Experiment gives SiC (3-layer polytype, F-43m) at ambient pressure a highest zone-centre phonon of 795 cm⁻¹ (Raman). orthorhombic SiC (space group Cmmm, orthorhombic) (at a pressure of 3 GPa) was studied in PET-MAD-S 1.6+D3(BJ) (machine-learned potential) (remark: without LO-TO splitting), where its highest phonon wavenumber at q = 0 (without LO–TO splitting) equals 1446 cm⁻¹.
hexagonal Ti4InC2P (space group P-6m2, hexagonal) was studied in PET-OMat-S (machine-learned potential) (remark: without LO-TO splitting), where its highest phonon wavenumber at q = 0 (without LO–TO splitting) equals 590 cm⁻¹.
trigonal Be3HgS3Se (space group P3m1, trigonal) was studied in SevenNet-0+D3(BJ) (machine-learned potential) (remark: without LO-TO splitting), where its highest phonon wavenumber at q = 0 (without LO–TO splitting) equals 647 cm⁻¹.
tetragonal PdPtAgGa (space group I4/mmm, tetragonal) (biaxially strained by +2% in the (001) plane) was studied in PBEsol (remark: without LO-TO splitting), where its highest phonon wavenumber at q = 0 (without LO–TO splitting) equals 222 cm⁻¹.
AgGa3As2Se2 (space group P-4m2) (+2.4% biaxial strain in the (110) plane, other dimensions held) was studied in r2SCAN (remark: without LO-TO splitting), where its highest phonon wavenumber at q = 0 (without LO–TO splitting) equals 266 cm⁻¹.
orthorhombic BaMg2O3 (space group Immm, orthorhombic) was studied in r2SCAN+D3(BJ) (remark: without LO-TO splitting), where its highest phonon wavenumber at q = 0 (without LO–TO splitting) equals 535 cm⁻¹.
Within PBEsol, orthorhombic Ir2RhAl3 (space group Cmmm, orthorhombic) (biaxially strained by +2% in the (001) plane) (remark: without LO-TO splitting) is found to have a highest phonon wavenumber at q = 0 (without LO–TO splitting) of 348 cm⁻¹.
In experiments on unstrained InSb (zinc blende, F-43m), the highest zone-centre phonon is 180 cm⁻¹ (Raman spectroscopy). Within PBEsol, wurtzite InSb (+3.6% [1-100]/[0001] shear strain) (remark: without LO-TO splitting) is found to have a highest phonon wavenumber at q = 0 (without LO–TO splitting) of 175 cm⁻¹.
In experiments on PdCoO2 (R-3m), the highest zone-centre phonon is 730 cm⁻¹ (delafossite, single crystal). Within vdW-DF2, delafossite PdCoO2 (remark: without LO-TO splitting) is found to have a highest phonon wavenumber at q = 0 (without LO–TO splitting) of 627 cm⁻¹.
Experimentally, InP (F-43m) has a highest zone-centre phonon of 306.9 cm⁻¹ (zinc blende (B3), confocal micro-Raman). Within PBEsol, zinc-blende InP (space group F-43m) (remark: without LO-TO splitting) is found to have a highest phonon wavenumber at q = 0 (without LO–TO splitting) of 295 cm⁻¹.
Within HSE06, monoclinic Y2C3N6 (space group C2/m, monoclinic) ((001) biaxial strain, ε_∥ = -4.5%, ε_⊥ = 0) (remark: without LO-TO splitting) is found to have a highest phonon wavenumber at q = 0 (without LO–TO splitting) of 2185 cm⁻¹.
Within PET-OMat-S (machine-learned potential), rhombohedral Cd5Sn3Se8 (space group R-3m, rhombohedral) (biaxially strained by -3% in the (0001) plane) (remark: without LO-TO splitting) is found to have a highest phonon wavenumber at q = 0 (without LO–TO splitting) of 153 cm⁻¹.
Within PBEsol, trigonal Zn2Cd4SeTe5 (space group P3m1, trigonal) (biaxially strained by +3% in the (0001) plane) (remark: without LO-TO splitting) is found to have a highest phonon wavenumber at q = 0 (without LO–TO splitting) of 212 cm⁻¹.
orthorhombic ordered Ga0.25In0.75As (space group Pmn21, orthorhombic) was studied in PET-OMAD-S (machine-learned potential) (remark: without LO-TO splitting), where its highest phonon wavenumber at q = 0 (without LO–TO splitting) equals 239 cm⁻¹.
Within PBEsol, beta-HfMo2O8 (space group C2/c) (+2% biaxial strain in the (001) plane, other dimensions held) (remark: without LO-TO splitting) is found to have a highest phonon wavenumber at q = 0 (without LO–TO splitting) of 1003 cm⁻¹.
monoclinic HfSnSe2Te2 (space group C2/m, monoclinic) ((100) biaxial strain, ε_∥ = +2%, ε_⊥ = 0) was studied in r2SCAN+D3(BJ) (remark: doubtful: it relaxed to a cell whose proportions differ from the given one's by over 8%; without LO-TO splitting), where its highest phonon wavenumber at q = 0 (without LO–TO splitting) equals 195 cm⁻¹.
As measured, unstrained BiNbO4 (Pnna) has a highest zone-centre phonon of 894 cm⁻¹ (powder, Raman scattering at room temperature). Within HSE06, monoclinic BiNbO4 (space group C2/c, monoclinic) (biaxially strained by -1% in the (001) plane) (remark: without LO-TO splitting) is found to have a highest phonon wavenumber at q = 0 (without LO–TO splitting) of 772 cm⁻¹.
trigonal LaPbSbO6 (space group P312, trigonal) (at a pressure of 10 GPa) was studied in PBEsol (remark: without LO-TO splitting), where its highest phonon wavenumber at q = 0 (without LO–TO splitting) equals 692 cm⁻¹.
Sc2BiSbO8 (space group Immm) was studied in r2SCAN (remark: without LO-TO splitting), where its highest phonon wavenumber at q = 0 (without LO–TO splitting) equals 735 cm⁻¹.
Within HSE06, hexagonal Ti2Pb (space group P63/mmc, hexagonal) (remark: without LO-TO splitting) is found to have a highest phonon wavenumber at q = 0 (without LO–TO splitting) of 270 cm⁻¹.
trigonal HfNbRuN3 (space group P312, trigonal) was studied in PET-OMat-S (machine-learned potential) (remark: without LO-TO splitting), where its highest phonon wavenumber at q = 0 (without LO–TO splitting) equals 585 cm⁻¹.
hexagonal Sc4AlC2Sb (space group P-6m2, hexagonal) was studied in PBEsol (remark: without LO-TO splitting), where its highest phonon wavenumber at q = 0 (without LO–TO splitting) equals 541 cm⁻¹.
rhombohedral CrB2 (space group R-3m, rhombohedral) was studied in MACE-MPA-0 (machine-learned potential) (remark: without LO-TO splitting), where its highest phonon wavenumber at q = 0 (without LO–TO splitting) equals 995 cm⁻¹.
Within PET-OMat-S+D3(BJ) (machine-learned potential), tetragonal Cs2Li4Br5Cl (space group I-42m, tetragonal) (at a pressure of 1.5 GPa) (remark: without LO-TO splitting) is found to have a highest phonon wavenumber at q = 0 (without LO–TO splitting) of 427 cm⁻¹.
rhombohedral Ta4W (space group R-3m, rhombohedral) (uniaxial [11-20] strain of -1.5%) was studied in EAM (force field) (remark: without LO-TO splitting), where its highest phonon wavenumber at q = 0 (without LO–TO splitting) equals 164 cm⁻¹.
rhombohedral Sr2PdAg (space group R3m, rhombohedral) was studied in r2SCAN (remark: without LO-TO splitting), where its highest phonon wavenumber at q = 0 (without LO–TO splitting) equals 177 cm⁻¹.
Within HISS, tetragonal Y2CuAgC (space group P4/mmm, tetragonal) (remark: without LO-TO splitting) is found to have a highest phonon wavenumber at q = 0 (without LO–TO splitting) of 625 cm⁻¹.
When unstrained NaH2N (Fddd) is measured, the highest zone-centre phonon is 3258 cm⁻¹ (powder, 295 K, Raman spectroscopy). Within PET-OMat-S+D3(BJ) (machine-learned potential), tetragonal NaH2N (space group P-421m, tetragonal) (biaxially strained by -0.5% in the (001) plane) (remark: without LO-TO splitting) is found to have a highest phonon wavenumber at q = 0 (without LO–TO splitting) of 3302 cm⁻¹.
Within HSE06, trigonal V2TiSiC4 (space group P3m1, trigonal) (uniaxial [0001] strain of +2.25%) (remark: without LO-TO splitting) is found to have a highest phonon wavenumber at q = 0 (without LO–TO splitting) of 752 cm⁻¹.
tetragonal SrMg2Sn2 (space group I4/mmm, tetragonal) (+2.4% strain along [110], no Poisson relaxation) was studied in PBEsol (remark: without LO-TO splitting), where its highest phonon wavenumber at q = 0 (without LO–TO splitting) equals 240 cm⁻¹.
tetragonal LaRu2Sb2 (space group I4/mmm, tetragonal) was studied in PBEsol (remark: without LO-TO splitting), where its highest phonon wavenumber at q = 0 (without LO–TO splitting) equals 253 cm⁻¹.
Within r2SCAN, cubic Be3MgTe4 (space group P-43m, cubic) (remark: without LO-TO splitting) is found to have a highest phonon wavenumber at q = 0 (without LO–TO splitting) of 478 cm⁻¹.